DFT results

## anatase HfO2, external pressure of 12 GPa
r2SCAN meta-GGA results
average volume per atom: 13.1 Å^3/atom
observed: HfO2 (P21/c) at ambient pressure: volume 11.53 Å³/atom (diffraction)